Simulation summary

Task: estimate the GFN1-xTB (tight binding) result for cubic Ga$_{4}$As$_{3}$Sb (P-43m).
Answer: volume 25.3 Å³ per atom

Q: What does r2SCAN+rVV10 give for trigonal NbW$_{2}$MoTe$_{8}$ (P3m1)?
A: The volume is 26.1 Å³ per atom.

Q: What does AM05 give for hexagonal ScV$_{2}$B$_{6}$ (P6/mmm) (50% unlike-species pairs, P6/mmm ordering)?
A: The volume is 8.3 Å³ per atom.

Q: What does DFT-r2SCAN give for tetragonal VMoPd$_{8}$ (P4/m)?
A: The volume is 14.6 Å³ per atom.

Task: estimate the GFN1-xTB (tight binding) result for rhombohedral InGa$_{4}$PAs$_{4}$ (R3m).
Answer: volume 23.9 Å³ per atom

Q: What does DFT-PBEsol give for orthorhombic LaMnO$_{3}$ (lanthanum manganese oxide) (Imma)?
A: The volume is 11.6 Å³ per atom.
As measured, LaMnO3 (Pnma) has a volume of 12.12 Å³/atom (diffraction).

Q: What does DFT-PBEsol give for cubic Y$_{4}$P$_{3}$Bi (Pm-3m)?
A: The volume is 24.1 Å³ per atom.

Task: estimate the DFT-PBEsol result for orthorhombic LaCoIr (Imma) (at a pressure of 20 GPa).
Answer: volume 15.4 Å³ per atom

Task: estimate the DFT-PBEsol result for La2Pt2Pd4B (I4/mmm) (-2% biaxial strain in the (001) plane).
Answer: volume 16.7 Å³ per atom

Task: estimate the DFT-PBEsol result for orthorhombic Ti$_{2}$TaNbO$_{8}$ (Pnc2) (at a pressure of 12 GPa) (remark: doubtful).
Answer: volume 10.4 Å³ per atom

Task: estimate the DFT-PBEsol result for rhombohedral Y$_{2}$ScRu$_{9}$ (R-3m).
Answer: volume 16.5 Å³ per atom

Q: What does DFT-PBEsol give for 2H-YCuO2 (P63/mmc)?
A: The volume is 15.1 Å³ per atom.

Task: estimate the r2SCAN+D3(BJ) result for rhombohedral PbP (R-3m).
Answer: volume 28.6 Å³ per atom

Q: What does rev-vdW-DF2 give for trigonal Y$_{2}$GeBr$_{2}$ (P-3m1)?
A: The volume is 28.6 Å³ per atom.

Task: estimate the DFT-r2SCAN result for C4H7I2NTe2 (Cc) (+3.6% uniaxial strain along [001]).
Answer: volume 18.0 Å³ per atom

Task: estimate the DFT-PBEsol result for triclinic Ni$_{12}$AlAgCu$_{2}$ (P-1).
Answer: volume 11.0 Å³ per atom